First-principles data

Within MACE-MPA-0 (machine-learned potential), CoPt3Ge2Si2 in Pm is found to have a shear modulus (Hill average) of 63.25 GPa, a Young's modulus (Hill average) of 168.9 GPa, a Poisson's ratio (Hill average) of 0.336, a longitudinal speed of sound in a polycrystal of 4.694 km/s, a transverse speed of sound in a polycrystal of 2.335 km/s and an elastic Debye temperature of 315.4 K.
Within PBE+SOC, TiRu in P4/nmm, no. 129 (lattice fixed to that of TiCu) is found to have a density of states within about 0.2 eV of the Fermi level of 0.808 states/eV per atom and a mean Fermi velocity of 3.337 10⁵ m/s.
InGa2AsSb2 in I-4m2, no. 119 (+1% uniaxial strain parallel to [100]) was studied in SevenNet-l3i5+D3(BJ) (machine-learned potential), where its volume equals 28.7 Å³ per atom.
Within MACE-MPA-0 (machine-learned potential), HfZrN2 in P-3m1 is found to have a shear modulus (Hill average) of 147.8 GPa, a Young's modulus (Hill average) of 370.7 GPa, an elastic constant C11 of 462.8 GPa, an elastic constant C12 of 142.9 GPa, an elastic constant C13 of 135.5 GPa and an elastic constant C33 of 508.5 GPa.
BaSrZr2O6 in P4/mmm (at 4.5 GPa) was studied in optB88-vdW, where its volume equals 14.3 Å³ per atom.
FePt3 in P4/mmm, no. 123 (+1% (001) biaxial strain) was studied in EAM (force field), where its volume equals 14.0 Å³ per atom. Measurements on unstrained FePt3 (Pm-3m) find a volume of 14.42 Å³/atom (diffraction).
Within DFT (PBEsol), NbWCo4 in F-43m, no. 216 (-1.5% uniaxial strain parallel to [001]) (remark: doubtful) is found to have a largest spin moment on one atom of 0.000 μB.
Zr3CN in R3c, no. 161 was studied in r2SCAN meta-GGA (remark: doubtful: it includes the strain energy of another functional's geometry), where its formation energy equals -1.20 eV per atom.
TaSiC2 in P63mc (-0.75% uniaxial strain along [1-100]) was studied in DFT (PBEsol), where its mean transverse strain equals 0.173 %.
Within rev-vdW-DF2, ordered W0.5Mo0.5O3 in P2_1/m, no. 11 is found to have a lattice constant a of 3.840 Å, a lattice constant b of 3.738 Å, a lattice constant c of 14.21 Å, a density of 6.122 g/cm³, a mean distance to the nearest neighbour of 1.788 Å and a β of the conventional cell of 91.66 °.
Within DFT (PBEsol), cubic perovskite lead metastannate (remark: doubtful: it includes the strain energy of another functional's geometry) is found to have a formation energy of -1.43 eV per atom.
Within rev-vdW-DF2, NiBr2 in R-3m is found to have a volume of 23.2 Å³ per atom. In experiments on it, the volume is 24.21 Å³/atom (diffraction).
A 2D sheet of TiSn2S6 (ε_biax = +1.5% in plane) was studied in r2SCAN+rVV10, where its calculated band gap equals 0.94 eV.
Within DFT (PBE), MoReS4 in P-6m2, no. 187 is found to have a density of states within about 0.2 eV of the Fermi level of 0.569 states/eV per atom, a spin polarisation near the Fermi level of 13.51 % and a largest spin moment on one atom of 0.282 μB.
Hf2ZrTiO8 in C222, no. 21 was studied in HSE03, where its calculated band gap equals 4.28 eV.
Within DFT (PBEsol), beta-Si3N4 in P63/m (-2.25% biaxial strain in the (10-10) plane) is found to have a hole mass (harmonic mean over directions) of 1.074 m_e, an energy relative to the unstrained cell of 16.38 meV/atom and a mean in-plane stress, positive in tension of -11.24 GPa.